A neutral argon interstitial defect in KNaTeBr6 (P312) (27-atom supercell, elemental reference states) was studied in BLYP (remark: doubtful: it includes the strain energy of another functional's geometry), where its energy of formation equals 0.7 eV. Within r²SCAN, the (0001) surface of Mn3Sn (P63/mmc) (8.5 Å film) (remark: doubtful) is found to have an electron work function of 4.2 eV. Within HSE06+D3(BJ), a sheet of InSb3S2Te4 (P1) (2-layer) is found to have a theoretical band gap of 0.8 eV. A gallium-on-germanium substitution in BaPd3Ge (Imma) (1/6 substitution) was studied in HSE06, where its density of states within about 0.4 eV of the Fermi energy equals 0.325 states/eV per atom. The (100) surface of ScTaCo2Bi2 (Pmn2_1) (6.4 Å thick) was studied in LDA, where its CBM depth below vacuum equals 4.3 eV. The (11-20) surface of Sc3HfPd4 (R-3m) (4.6 Å thick) was studied in r²SCAN (remark: doubtful), where its density of states within about 0.2 eV of the Fermi energy equals 0.909 states/eV per atom. HfZrTaSe6 (R3) was studied in PET-OMat-S (machine-learned potential) (remark: doubtful: it includes the strain energy of another functional's geometry), where its formation enthalpy equals -1.1 eV per atom. Neutral antisite rhodium on the indium sublattice in Zr2Rh2In (P4/mbm) (30-atom supercell, elemental reference states) was studied in r²SCAN (remark: doubtful), where its energy of formation equals 0.5 eV. Within LDA, the (11-20) surface of Zr2CS MAX phase (6.8 Å thick) is found to have an electron work function of 3.4 eV. Within r2SCAN+SOC, Ti3TaGe2Si6 (C222) is found to have a density of states within about 0.4 eV of the Fermi energy of 0.269 states/eV per atom. PrAlH6 (R-3m) was studied in HSE03, where its net magnetization equals 0.2 μB per atom. A neutral vacant gold site (next to 8 Al and 3 Au) in CoAu3Al6 (P3m1) (supercell size: 40 atoms) was studied in r²SCAN, where its density of states within about 0.4 eV of the Fermi energy equals 0.223 states/eV per atom. Ta2WMo3N4 (P4mm) was studied in BEEF-vdW (remark: doubtful: it includes the strain energy of another functional's geometry), where its formation enthalpy equals -0.5 eV per atom. Within LDA, orthorhombic SiP2 (Pnma) is found to have a theoretical lowest direct bandgap of 1.173 eV. In the lab, SiP2 (Pnma) shows a smallest direct gap of 2.26 eV (orthorhombic layered, polarisation-resolved reflectance contrast). Within PET-OMAD-S (machine-learned potential), ZrPt5Zn4 (P4/mmm) is found to have a bulk modulus K of 180 GPa. Within SCAN, a neutral Ge vacancy (site 5 of 11) in SnGe11 (Pm) (24-atom cell) is found to have a density of states within about 0.4 eV of the Fermi energy of 0.175 states/eV per atom. An oxygen-on-nitrogen substitution (site 2 of 3) in Ti7C2N5 (R-3m) (20% O doping) was studied in HISS, where its density of states within about 0.4 eV of the Fermi energy equals 0.312 states/eV per atom. Within r2SCAN+SOC, the (11-20) surface of CaCuSb (P6_3/mmc) (6.6 Å thick) is found to have a CBM depth below vacuum of 3.6 eV. Within PBEsol, the (10-11) surface of YAlSi2 (P-3m1) (10.1 Å film) is found to have an electron work function of 4.2 eV. Within r²SCAN, a neutral vacant arsenic site (site 2 of 5) in In4Al2PAs5 (P3m1) (supercell size: 36 atoms) (remark: doubtful) is found to have a total magnetic moment per cell of 1 μB. The (110) surface of In2SbTe (P4/mmm) (12.2 Å thick) was studied in PBEsol, where its specific surface energy equals 0.3 J/m². Within HSE06, the (100) surface of ordered Mg0.75Zn0.25O (Imm2) (5.2 Å thick) is found to have an average nearest-neighbor distance of 1.964 Å, a slab thickness d between the centres of the outermost atoms of 3.531 Å and a minimum distance between any two atoms of 1.935 Å. A sheet of Y2GeCl2 (R-3m) (2-layer) was studied in HSE06+D3, where its cleavage energy Ecl equals 0.2 J/m². Within HISS, the (010) surface of IrSi (P21/c) (11.4 Å film) is found to have a density of states within about 0.2 eV of the Fermi energy of 0.186 states/eV per atom.